Sc4IrCu2Zn (R-3m), (10-10) surface, 5.3 Å film
functional: r2SCAN
surface energy σ: 1.6 J/m^2

(110) lithium metaaluminate surface (I4_1/amd), 9.6 Å film
functional: r2SCAN
electron affinity: 1.6 eV

HgZnS2 (mercury zinc sulfide) (R3m), neutral Zn antisite on the Hg site, 28-atom cell
functional: GW (G0W0@r2SCAN)
computed maximum gap around the Fermi energy: 1.184 eV
computed energy separation between the highest filled and lowest empty states: 1.184 eV

intermetallic Ba2Ag4Sn3Bi (P-4m2), neutral Ag antisite on the Sn site (5-fold site), 30-atom cell
functional: r2SCAN
DOS near E_F (about ±0.4 eV): 0.425 states/eV per atom

sulvanite-type Cu3VTe4 (P-43m), W substituting for V, 1 in 4
functional: r2SCAN
energy of substitution: 2.0 eV

intermetallic CaZn (Pm-3m)
functional: r2SCAN+rVV10
DOS near E_F (about ±0.2 eV): 0.613 states/eV per atom
average Fermi velocity: 7.018 10⁵ m/s

intermetallic LaY4Au5 (P4/mmm)
functional: PBEsol
bulk modulus K: 92 GPa

Hf3GeO8 (I-42m), Hf-site Sc (8-fold site), 1 in 12
functional: PBEsol
computed maximum gap around the Fermi energy: 4.546 eV
computed energy separation between the highest filled and lowest empty states: 0.000 eV

Sn2S3Se (C2/m), 2D form, 2 layers
functional: LDA
electron affinity: 5.3 eV

CaCr2B6 (Immm), Fe substituting for Cr, 1 in 6
functional: PBEsol
lattice parameter along the a axis: 3.021 Å
length of lattice vector b: 6.470 Å
c: 8.241 Å
average distance from the dopant site to its 10 nearest neighbors: 2.151 Å
lattice volume change on a per-atom basis: -0.629 %

(001) orthorhombic CsAgCl2 surface, 8.3 Å film
functional: HSE06
electron affinity: 2.3 eV

intermetallic Ba3Pb5 (Cmcm)
functional: PBEsol
volume per atom: 35 Å^3/atom
expt.: volume = 35.91 Å³/atom (diffraction)

CeRu2Ge2 (cerium ruthenium germanide) (I4/mmm), neutral Ce vacancy defect, 25-atom cell, from the pure elements
functional: AM05
remark: doubtful: it includes the strain energy of another functional's geometry
formation energy E_f: 4.7 eV

UO2 (Fm-3m), neutral O vacancy, 24-atom cell
functional: SCAN+rVV10
net spin magnetization integrated over the cell: 16 Bohr magnetons
largest on-site spin moment: 2.119 Bohr magnetons

Au6Ag15Zn10Ni2 (Cm), close pair
functional: r2SCAN
lattice parameter along the a axis: 9.131 Å
length of lattice vector b: 11.89 Å
c: 9.875 Å
shortest Ni–Ni distance: 2.661 Å

ScPt5As (scandium platinum arsenide) (P4/mmm)
functional: vdW-DF3-opt1
volume per atom: 16 Å^3/atom

In4Ga3As4Sb3 (R3m), As-site Te (next to 4 Ga), 25% Te
functional: HSE06
computed energy separation between the highest filled and lowest empty states: 0.000 eV

NbW3S3Se5 (Pm), neutral S vacancy (site 3 of 3), 24-atom cell
functional: HSE06
remark: doubtful: the k-mesh, or the interpolation on it, may be too coarse
DOS near E_F (about ±0.4 eV): 0.205 states/eV per atom

SnGe2Se2Te (P3m1), Ge-site Ga (site 2 of 4), 1 in 12
functional: PET-OMat-S (machine-learned potential)
energy of substitution: -0.1 eV

intermetallic Mg4In4Sn (I4/mmm)
functional: PBEsol+D3(BJ)
DOS near E_F (about ±0.2 eV): 0.445 states/eV per atom

GeSi2 (P6_3/mmc), neutral Si vacancy defect (next to 4 Si), 36-atom cell
functional: revPBE0
remark: doubtful: the moment doesn't fit the electron count, so bands are partly filled on this k-mesh
net spin magnetization integrated over the cell: 1 Bohr magnetons
largest on-site spin moment: 0.115 Bohr magnetons

(100) intermetallic TiPt7 surface (I4/mmm), 7.8 Å film
functional: r2SCAN
WF: 5.3 eV

CdAt3 (C2), neutral At vacancy (site 1 of 4), 32-atom cell
functional: HSE06
computed energy separation between the highest filled and lowest empty states: 0.966 eV
net spin magnetization integrated over the cell: 1 Bohr magnetons
largest on-site spin moment: 0.104 Bohr magnetons

thorium monoselenide, (110)-oriented film, about 10 Å thick
functional: PBEsol
WF: 2.7 eV